Crystal	Space group	System	Theory	Remark	Result	measured
antiperovskite Ca₃OSn	Pm-3m, #221	-	HSE06	-	theoretical lowest direct bandgap 0.465 eV	-
CoGe₂O₆Te	Fm-3m, #225	-	PBE	doubtful	ΔEf -0.54 eV/atom	-
Ge₂Ta	I4/mmm, #139	at 3 GPa	r2SCAN	-	D(E) averaged from about 0.2 eV below to about 0.2 eV above EF 0.253 states/eV per atom; average electron speed at the Fermi level 8.529 10⁵ m/s	-
Mg4Sn2SiGeO12	R3	-	r2SCAN+rVV10	-	theoretical lowest direct bandgap 3.816 eV	-
InN₆Sc₄Y	Cm, #8	-	r2SCAN	-	a-axis length 14.18 Å; unit-cell edge length b 3.262 Å; cell parameter along the c axis 6.512 Å; mass per unit volume 5.294 g/cm³; average distance from each atom to its closest neighbor 2.248 Å; interaxial angle β in the conventional cell 103.1 °	-
rhombohedral BaTiO3	R3m	-0.8% biaxial strain in the (0001) plane	rigid-ion Morse (force field)	doubtful	total energy per atom referenced to zero strain 1.998 meV/atom; mean in-plane normal stress in the tension-positive convention -3.151 GPa	-
NbS₄Te₄W₃	Pm, #6	under biaxial strain of +2.4% in the (010) plane	rev-vdW-DF2	-	D(E) averaged from about 0.4 eV below to about 0.4 eV above EF 0.353 states/eV per atom	-
C₂HfZr	P4/mmm, #123	-4.5% axial strain in the [100] direction	PBEsol	-	D(E) averaged from about 0.2 eV below to about 0.2 eV above EF 0.139 states/eV per atom	-
MoZrCN	P4/mmm	on the lattice of HfZrCN	PBEsol	-	D(E) averaged from about 0.2 eV below to about 0.2 eV above EF 0.552 states/eV per atom; average electron speed at the Fermi level 5.320 10⁵ m/s; Voigt–Reuss–Hill shear modulus 137.1 GPa; VRH-averaged elastic modulus E 335.7 GPa; C11 390.9 GPa; C12 121.3 GPa	-
Al₄AsP₃	P-43m, #215	-	LDA	without LO-TO splitting	highest phonon wavenumber at q = 0 (without LO–TO splitting) 430 cm⁻¹	-
Ag₂Li	P-62m, #189	-3.6% axial strain in the [1-100] direction	PBE	-	theoretical bandgap energy 0.00 eV	-
O₃PbTi	R3m, #160	+1% axial strain in the [0001] direction	PBE	-	total energy per atom referenced to zero strain 0.525 meV/atom; σ (uniaxial, tension positive) 1.436 GPa	-
AlInPSb	P-4m2, #115	-	r2SCAN	-	average electron effective mass 0.11 m0	-
S₄SnZr	-	free-standing 2D crystal, uniaxial ΔL/L0 = +0.75% along the in-plane direction orthogonal to a shortest lattice vector	PBEsol	-	lowest ω_opt(Γ) (< 0 if imaginary) 27.16 cm⁻¹	-
Ga₅N₈Sc₃	P3m1, #156	-	PET-OMat-S (machine-learned potential)	-	ΔEf -0.90 eV/atom	-
CHf₂Si	Pmmn, #59	-	r2SCAN	-	ΔEf -0.73 eV/atom	-
Sn₄Ta₃Zr₃	Amm2, #38	at the lattice parameters of Zr₃Ta₃Pb₄	rev-vdW-DF2	-	theoretical bandgap energy 0.00 eV	-
CdO₂Zn	P3m1, #156	at 10 GPa	revPBE	-	mean atomic volume 13.6 Å³ per atom	-
HfMo3O8	Immm	-	PBE	doubtful	largest local magnetic moment (spin contribution) 1.138 μ_B	-
InN₂Y	R-3m, #166	-	PBEsol	-	static εr 36.4	-
Ba₂FMnO₃	P4/nmm, #129	-	PBE+U	-	a-axis length 3.981 Å; cell parameter along the c axis 14.33 Å	-
D019 InTi₃	P6₃/mmc, #194	-	PBEsol	doubtful	D(E) averaged from about 0.2 eV below to about 0.2 eV above EF 0.852 states/eV per atom	-
MnP-type FeP	Pnma	+3.38% shear strain between [010] and [001]	r2SCAN	doubtful	D(E) averaged from about 0.2 eV below to about 0.2 eV above EF 0.102 states/eV per atom	-
As₄Sr₃	Fdd2, #43	-	WC	-	directionally averaged hole effective mass (harmonic mean) 0.995 m0	-
HfO₆TiZr	P3m1, #156	-	PBEsol	-	average electron effective mass 1.53 m0	-
InMnNiPd	F-43m, #216	-	revTPSS	-	D(E) averaged from about 0.2 eV below to about 0.2 eV above EF 0.559 states/eV per atom; average electron speed at the Fermi level 5.884 10⁵ m/s; spin polarization around the Fermi energy -28.95 %; largest local magnetic moment (spin contribution) 3.740 μ_B	-
1T-NbSe₂	-	under biaxial strain of -0.5% in the (0001) plane	PBE+D3(BJ)	-	mean atomic volume 20.5 Å³ per atom	unstrained NbSe2 (P-6m2): volume 21.56 Å³/atom (diffraction)
Ag₂NbO₆Ta	R-3, #148	under uniaxial strain of +2% in the [0001] direction, other dimensions fixed	optB88-vdW	-	directionally averaged hole effective mass (harmonic mean) 1.698 m0	-
Cd₅STe₄	R3m, #160	-	PBEsol	-	mean atomic volume 32.2 Å³ per atom	-
Mo₂SeTe₃	P3m1, #156	+2% axial strain in the [0001] direction	rVV10	-	lowest ω_opt(Γ) (< 0 if imaginary) 19.74 cm⁻¹	-
Pd₃Ta	Fmmm, #69	at the lattice parameters of VPd₃	PBE	-	D(E) averaged from about 0.4 eV below to about 0.4 eV above EF 0.386 states/eV per atom	-
O₃Te₃W₂	Cmmm, #65	-	PBEsol	-	ΔEf -0.84 eV/atom	-